With PBE, we obtain for WVO4 (space group P21/c) (spins ferromagnetic) a calculated bandgap of 0.00 eV.
With PBEsol, we obtain for tetragonal potassium niobium oxide an average volume per atom of 12.8 A^3/atom. In experiments on KNbO3 (P4mm), the volume is 12.98 Å³/atom (diffraction).
With HSE06@PBE, we obtain for NaPSSe (space group R3m) a calculated E$_{g}$ (direct) of 1.758 eV.
Calculations on CdS$_{4}$Y$_{2}$ (space group Fd-3m, No. 227) (at a pressure of 1.5 GPa) with HSE06@PBE yield a calculated bandgap of 2.06 eV.
With HSE06, we obtain for ordered Sn$_{0.5}$Si$_{0.5}$O$_{2}$ (space group P2$_{1}$, No. 4) a calculated E$_{g}$ (direct) of 5.000 eV.
Calculations on N$_{2}$NbZr (space group P4/mmm, No. 123) with PBEsol yield a DOS at E$_{F}$ of 0.411 states/eV per atom and a Fermi velocity averaged over the Fermi surface of 9.088 10⁵ m/s.
Calculations on WReTe4 (space group P-6m2) with rev-vdW-DF2 yield an average volume per atom of 25.7 A^3/atom.
Calculations on Al$_{2}$O$_{6}$SrTi (space group I-42m, No. 121) with LDA yield a formation enthalpy of -3.22 eV atom⁻¹.
With PBE, we obtain for Br$_{2}$ClLiNa$_{2}$ (space group P3m1, No. 156) a calculated E$_{g}$ (direct) of 4.299 eV.
With CHGNet 0.3.0 (machine-learned potential), we obtain for CSi$_{7}$ (space group R3, No. 146) a lowest Γ-point phonon frequency excluding acoustic modes (imaginary reported as negative) of 148.0 cm^-1.
Calculations on MgPbSSe (space group P3m1) with MACE-MPA-0 (machine-learned potential) yield an average volume per atom of 31.5 A^3/atom.
With MACE-MPA-0 (machine-learned potential), we obtain for HfNbO4 (hafnium niobium oxide) (space group Pc) an average volume per atom of 11.0 A^3/atom.